PBEsol gives CsCl-type MgAg a mean atomic volume of 18 A^3/atom. As measured, MgAg (Pm-3m) has a volume of 17.64 Å³/atom (diffraction). WC gives Cd2SeTe [P3m1] a mean atomic volume of 31 A^3/atom.